Simulation summary

crystal; space group; system; theory; remark; result; experiment
ZrTi₂O₆ (zirconium titanium oxide); C2; (100) plane strained biaxially by -1.5%; LDA; doubtful; directional harmonic mean hole mass ⟨1/mh*⟩⁻¹ 2.141 m_e; -
ordered Ba₀.₅Ca₀.₅HfO₃; I4̄2m; -; PBEsol; -; calculated minimum vertical band gap 4.118 eV; -
ordered Al₀.₇₅Ga₀.₂₅P; P4̄3m; -; PBE; -; bulk elastic modulus 81 GPa; -
K₃Mn₂Cl₇ (potassium manganese chloride); I4/mmm; -; PBE; -; largest single-site spin moment (m_max) 4.339 μ_B; -
Na₄CuO₃ (sodium copper oxide); Cc; -; LDA; -; volume per atom 13.4 A^3/atom; -
CuScSn2O6; R3; -; MACE-MPA-0 (machine-learned potential); without LO-TO splitting; highest optical phonon frequency at Γ 584 cm⁻¹; -
ordered SnS₀.₅Se₁.₅; P3̄m1; (0001) plane strained biaxially by -1.5%; PBE+D3(BJ); -; "energy relative to the unstrained structure 4.448 meV/atom; ⟨σ∥⟩ (tension positive) -1.942 GPa"; -
ordered PbTi₀.₅Zr₀.₅O₃; P4/mmm; -; r²SCAN; -; volume per atom 13.4 A^3/atom; -
SnGe₂C₃; Cc; P1 ordered phase; LDA; -; average electron effective mass 0.31 m_e; -
Ni₁₀Zn₃Si₃ (nickel zinc silicide); Amm2; (010) plane strained biaxially by +0.75%; MACE-MPA-0 (machine-learned potential); -; "energy relative to the unstrained structure 0.459 meV/atom; ⟨σ∥⟩ (tension positive) 0.854 GPa"; -
Sc₃In₂AlN₆ (scandium indium aluminum nitride); C2/m; -; PBEsol; -; ΔHf -1.15 eV/atom; -
Li₃Bi intermetallic; P6₃/mmc; -; PBEsol; without LO-TO splitting; highest optical phonon frequency at Γ 405 cm⁻¹; -
RhAuPb₄ intermetallic; I422; (001) plane strained biaxially by -1%; PBE; -; volume per atom 24.5 A^3/atom; -
NbMnCoAl intermetallic; F4̄3m; -; r²SCAN; -; volume per atom 12.9 A^3/atom; -
MgBe₂As₂ (magnesium beryllium arsenide); P3̄m1; -; HSE06@PBE; -; calculated band gap Eg 0.94 eV; -
TiSSe; -; free-standing 2D crystal, fixed HfSSe cell; PBEsol; doubtful: the gap is so narrow that the bands may be inverted; average electron effective mass 1.04 m_e; -
WMo₂VSe₈ (tungsten molybdenum vanadium selenide); Pm; -; PBE; doubtful: it includes the strain energy of another functional's geometry; ΔHf -0.54 eV/atom; -
TiSiO₄; P6̄m2; +1% [11̄00] uniaxial strain; HSEsol; -; calculated minimum vertical band gap 5.788 eV; -
ordered Ga₀.₇₅Al₀.₂₅N; P4̄3m; +1% [111] uniaxial strain; HSE06@PBE; -; calculated band gap Eg 3.57 eV; Ga0.75Al0.25N (alloy): optical gap = 4.2 eV (film, nanostructure, 10 K, approximate absorption edge, waveguide layer in GaN quantum dot heterostructure, photoluminescence excitation)
Ti₄CN₃; Cmmm; (100) plane strained biaxially by +0.5%; TPSS; -; density of states within about 0.2 eV of the Fermi energy 0.372 states/eV per atom; -
ordered Mg₀.₂₅Cd₀.₂₅Zn₀.₅S; P3m1; -1% [0001] uniaxial strain; PBE; -; volume per atom 22.2 A^3/atom; -
NbN (niobium nitride); I4₁md; -; PBE; -; volume per atom 10.9 A^3/atom; NbN (Fm-3m): volume = 10.47 Å³/atom (diffraction)
Hf2TiSe6; Immm; -; revPBE; -; "density of states within about 0.2 eV of the Fermi energy 0.539 states/eV per atom; degree of spin polarisation around EF 64.90 %; largest single-site spin moment (m_max) 0.526 μ_B"; -
ordered Sn₀.₃₇₅Si₀.₆₂₅; P4̄3m; under 2 GPa; SevenNet-0 (machine-learned potential); -; volume per atom 24.5 A^3/atom; -